First-principles data

GW (G0W0@r²SCAN) run on Cd4Zn4Se7Te (P3m1, trigonal) finished: calculated bandgap = 0.87 eV
PET-OMAD-S (machine-learned potential) run on SnCdSSe (P2/m, monoclinic), biaxial ε_∥ = -1.6%, (001) plane finished: strain energy = 3.040 meV/atom, average in-plane normal stress (+ tensile, − compressive) = -1.328 GPa
DFT-r2SCAN run on Ca3Al3Sn2NbO14 (P321, trigonal) finished: calculated bandgap = 3.69 eV
DSH run on gallium dichloride (Cm, monoclinic) finished: calculated bandgap = 5.69 eV
r²SCAN+D3(BJ) run on C2N2S3 (Pnma, orthorhombic), under an applied pressure of 4 GPa finished: atomic volume = 15.7 Å³/atom; vs lab value: C2N2S3 (Pnma) at ambient pressure: volume = 20.20 Å³/atom (diffraction)
vdW-DF3-opt2 run on Ca2PbI6 (P-31m, trigonal) finished: incompressibility = 14 GPa
DFT-r2SCAN run on Ru8Cu (I4/mmm, tetragonal) finished: mass per unit volume = 12.01 g/cm^3, ⟨d_NN⟩ = 2.622 angstrom, lattice parameter a = 8.013 angstrom, c-axis length = 3.755 angstrom, average Ru-site bond length (12 nearest neighbors) = 2.663 angstrom
MS1 run on InAl5As5Sb (Cm, monoclinic), +1.6% strain along [010], no Poisson relaxation finished: calculated E_g (direct) = 1.579 eV
DFT-r2SCAN run on Y2Ni2In (Immm) finished: density of electronic states g(E) within roughly 0.2 eV on either side of the Fermi level = 0.679 states/eV per atom
DFT-r2SCAN run on Nb5Ir4Pd (P4/mmm, tetragonal), uniaxially strained by -2% along [001] finished: lattice parameter a = 2.870 angstrom, c-axis length = 19.19 angstrom, mass per unit volume = 14.07 g/cm^3, ⟨d_NN⟩ = 2.778 angstrom, shortest Ir–neighbor distance in the first coordination shell = 2.756 angstrom, maximum distance from Ir to its first-shell neighbors = 2.870 angstrom
DFT-HSE06 run on Cs2SnCl2At2 (I4/mmm, tetragonal), under an applied pressure of 1 GPa finished: lattice parameter a = 5.576 angstrom, c-axis length = 19.01 angstrom, mass per unit volume = 4.919 g/cm^3, ⟨d_NN⟩ = 3.171 angstrom, shortest Cs–neighbor distance in the first coordination shell = 3.694 angstrom, maximum distance from Cs to its first-shell neighbors = 4.023 angstrom
v2-sregTM run on YPd5Se (P4/mmm, tetragonal), uniaxially strained by -1.5% along [001] finished: calculated bandgap = 0.00 eV
DFT-PBEsol run on Y4SiO8 (C2/m, monoclinic) finished: formation energy per atom = -3.33 eV/atom
PET-OMat-S (machine-learned potential) run on Co2Ag2Cu3 (I4mm, tetragonal) finished: C44 = 66.16 GPa, polycrystalline Poisson's ratio ν (Hill average) = 0.345, aggregate compressional wave velocity V_P = 4.528 km s⁻¹, aggregate shear-wave velocity V_S = 2.202 km s⁻¹, Debye temperature Θ_D from the average sound velocity = 310.7 K
r²SCAN+D4 run on C3H12GaN (R3m, rhombohedral), under an applied pressure of 8 GPa finished: atomic volume = 6.8 Å³/atom; vs lab value: C3H12GaN (R3m) at ambient pressure: volume = 9.78 Å³/atom (150 K, diffraction)
HSE06+D3(BJ) run on C4H6 (C2/m, monoclinic), -2.25% biaxial strain parallel to (001), zero out-of-plane strain finished: calculated bandgap = 6.09 eV
N12 run on HfNi6Sb (P4/mmm, tetragonal) finished: density of electronic states g(E) within roughly 0.2 eV on either side of the Fermi level = 0.468 states/eV per atom
mBEEF run on Co3Ir2Si5 (P4/mmm, tetragonal) finished: net spin moment = 0.25 Bohr magnetons per atom
DFT-r2SCAN run on Al5InSb2As4 (P3m1) finished: formation energy per atom = -0.44 eV/atom
DFT-PBEsol run on Zn2SiO4 (I-42d), -3% uniaxial strain along [001], other dimensions held finished: average electron effective mass = 0.34 m₀
DFT-HSE06 run on NiCuAl (Imma, orthorhombic) finished: atomic volume = 12.5 Å³/atom
DFT-PBEsol run on Ag3Au5Al6 (Amm2, orthorhombic), under an applied pressure of 10 GPa (remark: doubtful) finished: density of electronic states g(E) within roughly 0.4 eV on either side of the Fermi level = 0.176 states/eV per atom
DFT-r2SCAN run on HfTi3Se8 (C2/m, monoclinic) finished: shortest Se–neighbor distance in the first coordination shell = 2.514 angstrom, maximum distance from Se to its first-shell neighbors = 2.689 angstrom
DFT-PBEsol run on IrPtGe2Si2 (R-3m, rhombohedral), biaxial ε_∥ = +1.2%, (0001) plane finished: density of electronic states g(E) within roughly 0.2 eV on either side of the Fermi level = 0.222 states/eV per atom, average in-plane normal stress (+ tensile, − compressive) = 1.885 GPa